| compound | space group | method | atomic volume [A^3/atom] | measured |
|---|---|---|---|---|
| tetragonal yttrium copper phosphide YCuP2 | I-4m2 | DFT-r2SCAN | 17.6 | YCuP2 (Cmme): volume = 17.13 Å³/atom (diffraction) |
| tetragonal cobalt zinc telluride CoZn3Te4 | P-42m | HISS | 28.5 | - |
| tetragonal hafnium selenide Hf3Se2 | I4/mmm | r²SCAN+D3(BJ) | 21.0 | - |
| cubic MgYFe4 intermetallic | F-43m | PET-OMat-S (machine-learned potential) | 14.8 | - |